First-principles data

Sr2N (space group R-3m) by vdW-DF-cx → volume per atom 28.6 Å³ per atom
Nb3Te (space group Pm-3n, #223) by r2SCAN → volume per atom 18.3 Å³ per atom
Sc3Zr5N8 (space group R-3m, #166) by r2SCAN → volume per atom 11.8 Å³ per atom
Sc3IrC4 (space group C2/m, #12) by r2SCAN → volume per atom 11.6 Å³ per atom; vs experiment: volume 11.57 Å³/atom (diffraction)
Ag2CrO2 (space group P-3m1) by r2SCAN → volume per atom 13.0 Å³ per atom
AgCd2InS4 (space group Cm, #8) by r2SCAN → volume per atom 25.0 Å³ per atom
Li2GeF6 (lithium hexafluorogermanate) (space group P321, #150) by r2SCAN+rVV10 → volume per atom 10.0 Å³ per atom; vs experiment: volume 10.48 Å³/atom (diffraction)
SrAg2GeS4 (space group I222, #23) by r2SCAN+rVV10 → volume per atom 22.1 Å³ per atom
chalcopyrite silver aluminum diselenide by r2SCAN → volume per atom 24.6 Å³ per atom; vs experiment: volume 23.83 Å³/atom (diffraction)
HgSn2As2 (space group R-3m, #166) by r2SCAN+rVV10 → volume per atom 24.7 Å³ per atom
La6Ge3N2 (space group I4/mmm, #139) by r2SCAN → volume per atom 27.3 Å³ per atom
AgCuSnTe3 (space group Cc, #9) by r2SCAN+rVV10 → volume per atom 30.5 Å³ per atom
Ag2InAlSe4 (space group I-4) by r2SCAN+rVV10 → volume per atom 25.9 Å³ per atom
Nb5Mo (space group P4/mmm, #123) by r2SCAN+rVV10 → volume per atom 17.4 Å³ per atom
ordered Mg0.75Hg0.25O (space group Pm-3m, #221) by r2SCAN+rVV10 → volume per atom 11.1 Å³ per atom
Zr6Co2N (space group P21/c, #14) by r2SCAN → volume per atom 18.1 Å³ per atom